First-principles data

MgSc2Fe [P4/mmm, no. 123], +1% (001) biaxial strain by LDA (remark: doubtful) -> Fermi-surface average of v_F 3.282 10⁵ m/s
Ni3Al [I4/mmm] by r²SCAN -> Fermi-surface average of v_F 1.797 10⁵ m/s, Hill shear modulus 73.93 GPa, Young's modulus (Voigt–Reuss–Hill average) 197.7 GPa, elastic modulus C11 276.3 GPa, elastic modulus C12 138.5 GPa, elastic modulus C13 190.4 GPa; vs lab value: Ni3Al (L1_2, Pm-3m): shear modulus 77.8 GPa; Ni3Al (cubic L12, Pm-3m): Young's modulus 203.1 GPa (ceramic, 300 K)
TiRh3 [Pm-3m], +3.6% biaxial strain in the (110) plane, other dimensions held by LDA -> Fermi-surface average of v_F 3.584 10⁵ m/s
TaSiC2 [Pmm2, no. 25] by LDA (remark: doubtful) -> Fermi-surface average of v_F 3.828 10⁵ m/s
Sr2PtCd [R3m] by PBEsol (remark: doubtful) -> Fermi-surface average of v_F 4.420 10⁵ m/s
rock-salt ZrS by PBEsol -> Fermi-surface average of v_F 7.997 10⁵ m/s, Hill shear modulus 55.88 GPa, Young's modulus (Voigt–Reuss–Hill average) 149.0 GPa, energy difference ΔE with respect to the P4/nmm phase 81.51 meV atom⁻¹, Poisson's ratio (Hill) 0.333, polycrystalline longitudinal sound velocity 6.136 km/s
VPt3 [Pm-3m, no. 221], at 1.5 GPa by r²SCAN (remark: doubtful) -> Fermi-surface average of v_F 2.957 10⁵ m/s
RbPrSe2 [R-3m, no. 166], at 0.5 GPa by r²SCAN -> Fermi-surface average of v_F 0.523 10⁵ m/s, electron spin polarization in an energy window around E_F 100 %, maximum atom-resolved spin moment 1.879 μB